Simulation summary

r²SCAN+rVV10 run on Hg3 Mo1 O6 (P1̄, no. 2) finished: magnetization M = 0.00 μB/atom
PBE run on Al1 Mn1 Ru1 (Cmmm, no. 65) finished: volumetric mass density = 7.58 g cm⁻³, decomposition energy ΔEd (compound minus competing phases) = 42 meV atom⁻¹, crystal binding energy relative to isolated atoms = 5.08 eV per atom, N(EF) = 0.48 per eV per atom
HSE06 run on B2 Bi1 F3 O3 (P1, no. 1) finished: magnetization M = 0.00 μB/atom
PBE run on K3TaTe4 (I-43m) finished: cell volume per atom = 40.5 Å3/atom
PBE run on Ru1 Sm1 (Pm3̄m, no. 221) (remark: 4f levels left out) finished: computed energy band gap = 0.00 eV
r²SCAN run on As1 F9 Pb1 (C2/c, no. 15) finished: cell volume per atom = 15.0 Å3/atom
r²SCAN run on ZrTa3N2 (Pc) finished: volumetric mass density = 13.24 g cm⁻³, decomposition energy ΔEd (compound minus competing phases) = 50 meV atom⁻¹, crystal binding energy relative to isolated atoms = 7.64 eV per atom, N(EF) = 0.31 per eV per atom
DD-r²SCANH with spin-orbit coupling run on HgIn₂S₄ thiospinel finished: DD-r2SCANH minimum direct gap minus fundamental gap = 0.24 eV
r²SCAN run on NaCl-type RhH finished: cell volume per atom = 8.1 Å3/atom
r²SCAN run on Bi1 F6 Rb3 (R3̄, no. 148) finished: clamped-ion permittivity ε∞ computed with the r2SCAN functional = 2.05
PBE run on Ca1 Cu1 Sr1 (P6₃mc, no. 186) finished: magnetization M = 0.00 μB/atom
r²SCAN run on Ni2FeAl (I4/mmm) finished: cell volume per atom = 11.6 Å3/atom
r²SCAN run on Ca2 Co1 Ni1 Si6 (P4mm, no. 99) finished: volumetric mass density = 3.85 g cm⁻³, decomposition energy ΔEd (compound minus competing phases) = 41 meV atom⁻¹, crystal binding energy relative to isolated atoms = 4.61 eV per atom, N(EF) = 0.28 per eV per atom
r²SCANh run on Dion–Jacobson layered perovskite CsLaNb₂O₇ finished: formation energy from the elements = -3.12 eV per atom
r²SCAN run on Cu2 Gd1 O4 (C2/c, no. 15), metal: Li, role: cathode finished: average voltage vs. Li down to 1.5 V = 2.22 V, specific capacity for lithium down to 1.5 V = 385 mAh/g, relative volume change upon reaction with lithium down to 1.5 V = 57 %
PBE+U run on Ba1 Co2 O4 (Ima2, no. 46) finished: cell volume per atom = 15.6 Å3/atom
PBE run on Ni1 P1 Y1 (Pnma, no. 62) finished: volumetric mass density = 6.10 g cm⁻³, crystal binding energy relative to isolated atoms = 5.28 eV per atom, N(EF) = 0.16 per eV per atom
r²SCAN run on Eu2InN (Cmcm) finished: cell volume per atom = 23.1 Å3/atom
r²SCAN run on Ba1 Cu2 Zn3 (Cmcm, no. 63) finished: formation energy from the elements = -0.19 eV per atom
r²SCAN run on Al1 Li1 S2 (I4̄2d, no. 122) finished: volumetric mass density = 2.06 g cm⁻³, decomposition energy ΔEd (compound minus competing phases) = -87 meV atom⁻¹, crystal binding energy relative to isolated atoms = 4.24 eV per atom
r²SCAN run on CaRuRhZn3 (P6/mmm) finished: volumetric mass density = 7.30 g cm⁻³, decomposition energy ΔEd (compound minus competing phases) = 40 meV atom⁻¹, crystal binding energy relative to isolated atoms = 3.34 eV per atom, N(EF) = 0.50 per eV per atom
HSEsol run on double perovskite Cs2AgGaBr6 (Fm-3m) finished: cell volume per atom = 30.6 Å3/atom
r²SCAN run on Ir5 Rh3 Tm8 (Pm3̄m, no. 221), element: H finished: average binding energy of inserted H = 0.26 eV
r²SCAN run on Cl3 Li1 Mn1 (R3c, no. 161) finished: largest altermagnetic band splitting = 0.06 eV, E(lowest non-altermagnetic order) − E(lowest altermagnetic order) = 13.9 meV per magnetic atom
r²SCAN run on Be1 P4 Si1 Sr3 (C2, no. 5) finished: magnetization M = 0.00 μB/atom
r²SCAN+U run on Cs2ZnMnO4 (Pc) finished: cell volume per atom = 18.1 Å3/atom
r²SCAN run on N3 P1 Re1 (C2/c, no. 15) finished: cell volume per atom = 9.7 Å3/atom
PBE run on I4 In1 Li1 (R3, no. 146) finished: cell volume per atom = 54.8 Å3/atom; vs experiment: I4 In1 Li1 (P21/c): volume 40.04 Å³/atom (diffraction)
r²SCAN run on La3 Pd5 Si1 (Imma, no. 74) finished: volumetric mass density = 8.56 g cm⁻³, decomposition energy ΔEd (compound minus competing phases) = -8 meV atom⁻¹, crystal binding energy relative to isolated atoms = 5.02 eV per atom, N(EF) = 0.473 per eV per atom
r²SCAN run on pyrochlore PbReO₃ finished: computed energy band gap = 0.00 eV
HSE06 run on Cl2 K1 Li1 O8 (P3̄, no. 147) finished: cell volume per atom = 14.5 Å3/atom
r²SCAN+rVV10 run on Au3 Bi2 Cs1 Rb2 (R3̄m, no. 166) finished: formation energy from the elements = -0.43 eV per atom